A neutral native nickel interstitial in Ni<sub>2</sub>Y<sub>2</sub>Te (space group P-6m2) (35-atom cell, from the pure elements) was studied in LDA (remark: doubtful: it includes the strain energy of another functional's geometry), where its formation energy E<sub>f</sub> equals 0.48 eV. Within rVV10, CuSiO<sub>3</sub> (space group Pmma) (remark: not the ground state) is found to have a maximum site-projected spin moment of 0.665 μB. Within PBEsol, substitutional cadmium on the gold site in Cu<sub>2</sub>AuSbS<sub>4</sub> (space group I-42m) (1 in 4) is found to have an energy of substitution of -1.07 eV. Within PBEsol, Sr substituting for Ba in Ba2LaPd4Sn3 (space group C222) (1 in 6) is found to have a N(E) within ~0.4 eV of E<sub>F</sub> of 0.603 states/eV per atom. Within HSE06, the (110) face of RuTl<sub>2</sub>Cl<sub>2</sub>Br<sub>4</sub> (space group C2/m) (5.7 Å film) (remark: doubtful: this k-mesh is coarse for a metal) is found to have an IP of 6.88 eV. Sc2SiGeO7 (space group Imma) was studied in r²SCAN, where its mass density equals 4.741 g/cm3, its nearest-neighbor distance averaged over all atoms equals 1.871 Å, its lattice constant a equals 6.673 Å, its unit-cell edge length b equals 6.709 Å, its lattice constant c equals 9.469 Å and its avg. distance from Si to its 6 NNs equals 1.783 Å. Within vdW-DF3-opt2, ordered Rb<sub>0.5</sub>K<sub>0.5</sub>NaSe (space group P4mm) is found to have a conduction-band effective mass of 0.23 m₀. Nb<sub>9</sub>TaZr (space group Cm) was studied in r2SCAN-L, where its N(E) within ~0.4 eV of E<sub>F</sub> equals 1.454 states/eV per atom. Within PBEsol, Ag substituting for Au (site 3 of 3) in Ca2Au4Zn3Ga (space group C222) (1 in 12) (remark: doubtful: the cells may differ in a second way, such as a distortion that only some of them made, so their differences needn't come from the stated change) is found to have a N(E) within ~0.4 eV of E<sub>F</sub> of 0.406 states/eV per atom. Within r²SCAN, a neutral nitrogen-on-carbon antisite defect (site 1 of 2) in ordered Hf<sub>0.5</sub>Ti<sub>3.5</sub>CN (space group Pmm2) (36-atom cell, from the pure elements) is found to have a formation energy E<sub>f</sub> of -2.04 eV. Substitutional potassium on the strontium site in Pd<sub>2</sub>LaSrAs<sub>2</sub> (space group P-3m1) (1 in 4) was studied in PBEsol, where its energy of substitution equals 2.01 eV. Ta2RuCoNi4 (space group Cmmm) was studied in rev-vdW-DF2 (remark: doubtful: it includes the strain energy of another functional's geometry), where its Ta<sub>2</sub>RuCo<sub>5</sub>–Ta<sub>2</sub>RuNi<sub>5</sub> mixing energy (Cmmm endmembers as reference) equals -12.83 meV/atom. The (111) surface of DyAl3 (space group Pm-3m) (4.9 Å film) was studied in PBEsol, where its nearest-neighbor distance averaged over all atoms equals 2.830 Å, its separation of the film's two opposite outermost atomic planes equals 3.193 Å and its smallest interatomic separation equals 2.769 Å. The (001) face of SnGaAu<sub>3</sub> (space group P2<sub>1</sub>/m) (8.6 Å film) was studied in GAM (remark: doubtful: it includes the strain energy of another functional's geometry), where its surface energy equals 0.37 J/m². Within PBEsol, AuAg<sub>7</sub>Hf (space group Imm2) is found to have a N(E) within ~0.4 eV of E<sub>F</sub> of 0.525 states/eV per atom and a HfAu<sub>8</sub>–HfAg<sub>8</sub> mixing energy (I4/mmm endmembers as reference) of -9.241 meV/atom. ordered ZnS<sub>0.2</sub>Se<sub>0.4</sub>Te<sub>0.4</sub> (space group Cm) was studied in optB88-vdW, where its conduction-band effective mass equals 0.10 m₀. Within PBEsol+SOC, MgMnAu2 (space group Fm-3m) is found to have a total magnetic moment per atom of 1.02 μ_B/atom. Within vdW-DF2, the (110) surface of TiFeIrGa (space group F-43m) (10.5 Å film) is found to have a workfunction of 4.92 eV. Substitutional tantalum on the titanium site (site 2 of 2) in TiSi<sub>3</sub>C<sub>4</sub> (space group P3m1) (12.5% Ta) was studied in HSE06, where its computed widest band gap in the vicinity of the Fermi level equals 0.924 eV, its computed energy gap between occupied and unoccupied states equals 0.000 eV, its M<sub>tot</sub> per cell equals 1 μB and its maximum site-projected spin moment equals 0.152 μB. Within r²SCAN, the (001) face of InRh<sub>4</sub>Se<sub>8</sub> (space group F-43m) (5.3 Å film) is found to have a surface energy of 0.46 J/m². A neutral antimony monovacancy in ordered GaP<sub>0.75</sub>Sb<sub>0.25</sub> (space group I-42m) (32-atom cell) was studied in MS0 (remark: doubtful), where its M<sub>tot</sub> per cell equals 0.926 μB. Ga<sub>3</sub>Al<sub>5</sub>In<sub>4</sub>P<sub>6</sub>As<sub>6</sub> (space group P1) was studied in PET-OMAD-S+D3(BJ) (machine-learned potential), where its atomic volume equals 22.5 Å³/atom. Within LDA, substitutional tantalum on the zinc site in ZnTe (1 in 16) (remark: doubtful: the moment doesn't fit the electron count, so bands are partly filled on this k-mesh) is found to have a M<sub>tot</sub> per cell of 1.516 μB and a maximum site-projected spin moment of 0.826 μB. Within r²SCAN, Al<sub>4</sub>NiSc (space group P2<sub>1</sub>/m) is found to have a N(E) within ~0.4 eV of E<sub>F</sub> of 0.302 states/eV per atom. The (111) face of NpCs<sub>2</sub>Br<sub>6</sub> (space group Fm-3m) (12.7 Å film) was studied in r²SCAN, where its maximum site-projected spin moment equals 3.183 μB. Within PBEsol, the (100) face of CoFe<sub>7</sub> (space group I4/mmm) (5.9 Å film) is found to have a computed E<sub>g</sub> of 0.00 eV. The (110) face of La<sub>2</sub>MgO<sub>4</sub> (space group Cmce) (7.5 Å film) was studied in LAK, where its IP equals 4.82 eV. Within PBEsol+SOC, CuV2O6 (space group P-1) is found to have a maximum site-projected spin moment of 0.543 μB and a maximum magnitude of the site-projected orbital moment of 0.040 μB. In the lab, it shows an ordered moment of 0.72 μB (for Cu, assuming one of two possible magnetic structures, extrapolated to 0 K, by neutron diffraction, on a powder). The (110) face of PtTa (space group P4/mmm) (17.8 Å film) was studied in BEEF-vdW (remark: doubtful: it includes the strain energy of another functional's geometry), where its surface energy equals 2.57 J/m². Within r²SCAN, Ga<sub>2</sub>Cu<sub>2</sub>ScMg (space group P-3m1) is found to have a formation energy of -0.39 eV/atom. Within MACE-MPA-0 (machine-learned potential), NiCuMg<sub>2</sub>Ge<sub>2</sub> (space group Ibam) (remark: without LO-TO splitting) is found to have a maximum zone-center phonon frequency (no LO-TO splitting) of 245 cm^-1. Pd substituting for Au (next to 11 Au and 1 Ti) in TiAu8 (space group I4/mmm) (1 in 24) was studied in r²SCAN, where its N(E) within ~0.4 eV of E<sub>F</sub> equals 0.667 states/eV per atom.